First-principles data

MoP2 (space group C2/m), (001) biaxial strain, ε_∥ = +3%, ε_⊥ = 0 by TASK -> calculated band gap 0.00 eV [observed: unstrained MoP2 (orthorhombic Cmc21): band gap 0 eV (metallic, no gap)]
VIr (space group P2_1/m) by PBEsol -> ⟨d⟩ from the V site to its 12 NNs 2.672 angstrom
Ti3Sb (space group Pm-3m) by rSCAN -> cell volume per atom 17.7 Å³/atom [observed: Ti3Sb (Pm-3n): volume 17.76 Å³/atom (diffraction)]
Ag4CuGaAs (space group P4/mmm) by HSE06 (remark: doubtful: it relaxed to a cell whose proportions differ from the given one's by over 8%) -> average DOS within approximately ±0.2 eV of the Fermi level 0.239 states/eV per atom
Hf3Ru2Fe (space group P4/mmm) by r2SCAN -> average DOS within approximately ±0.2 eV of the Fermi level 0.269 states/eV per atom, spin polarisation near the Fermi level 23.71 %, maximum atom-resolved spin moment 1.096 Bohr magnetons
RaAlInTe4 (space group I222), uniaxial [100] strain of +2.4%, laterally clamped by PET-MAD-S 1.6 (machine-learned potential) (remark: without LO-TO splitting) -> highest phonon wavenumber at q = 0 (without LO–TO splitting) 298 cm-1
WRh3 (space group P6_3/mmc) by r2SCAN -> cell volume per atom 14.0 Å³/atom [observed: volume 14.00 Å³/atom (diffraction)]
Se2Te (space group C2) by optPBE-vdW (remark: doubtful: it relaxed to a cell whose proportions differ from the given one's by over 8%) -> formation energy -0.02 eV atom⁻¹
LiRuBr4 (space group I-4) by PBEsol (remark: doubtful: a missing or small moment may come from starting with too little spin, or none) -> maximum atom-resolved spin moment 0.669 Bohr magnetons
LuYTl2Te3S (space group Pm) by TPSS (remark: doubtful: it includes the strain energy of another functional's geometry) -> formation energy -1.19 eV atom⁻¹
TaMo6 (space group R-3m), +1% biaxial strain in the (0001) plane by EAM (force field) -> total energy per atom referenced to zero strain 4.151 meV/atom, average in-plane normal stress (+ tensile, − compressive) 4.165 GPa
Sr2AgMg (space group P4/mmm) by PBEsol -> average DOS within approximately ±0.2 eV of the Fermi level 0.866 states/eV per atom, arithmetic mean of the Voigt and Reuss shear moduli 13.95 GPa, Hill Young's modulus E_H 35.43 GPa, C11 43.66 GPa, C12 15.94 GPa, C13 20.34 GPa
Cu2GeS3 (space group Imm2) by HSE06 -> formation energy -0.43 eV atom⁻¹ [observed: Cu2GeS3 (Cc): formation enthalpy -213.7 kJ/mol (298 K, EMF)]
MgCd5S4Se2 (space group Cm) by SevenNet-0 (machine-learned potential) -> formation energy -0.75 eV atom⁻¹
TaSiP (space group P4/nmm) by HSE06 (remark: doubtful: it includes the strain energy of another functional's geometry) -> formation energy -0.72 eV atom⁻¹
In2Al5P3Bi4 (space group R3m) by HSE06 -> cell volume per atom 28.2 Å³/atom
Zn8SeTe7 (space group P3m1), biaxially strained by -2% in the (10-10) plane by GLLB-SC -> calculated band gap 1.24 eV
KBrF2 (space group P63/mmc) by r2SCAN+D3(BJ) -> electron effective mass m* 1.07 m₀
Zr2CuSb3 (space group P-4m2) by r2SCAN -> intraband plasma frequency ω_p (isotropic average) 3.541 eV, intraband plasma frequency ω_p (E ∥ ab) 4.161 eV, c-axis unscreened plasma energy 1.729 eV, direction-averaged ρλ 23.25 10⁻¹⁶ Ω m², ρλ figure of merit for basal-plane transport 17.50 10⁻¹⁶ Ω m², out-of-plane (c-axis) ρλ product 67.91 10⁻¹⁶ Ω m²
YZrPtPd (space group F-43m) by BLYP -> average DOS within approximately ±0.2 eV of the Fermi level 0.871 states/eV per atom, Fermi velocity averaged over the Fermi surface 3.963 10⁵ m/s
Zr2Te (space group P6_3/mmc) by PBEsol -> lowest zone-center optical phonon frequency (negative if imaginary) 68.77 cm-1
BaSrPdAl (space group R3m) by r2SCAN+SOC -> cell volume per atom 36.9 Å³/atom
Lu2Hf2O7 pyrochlore by r2SCAN (remark: without LO-TO splitting) -> highest phonon wavenumber at q = 0 (without LO–TO splitting) 811 cm-1
BaMgBiH (space group P3m1) by LAK -> cell volume per atom 28.2 Å³/atom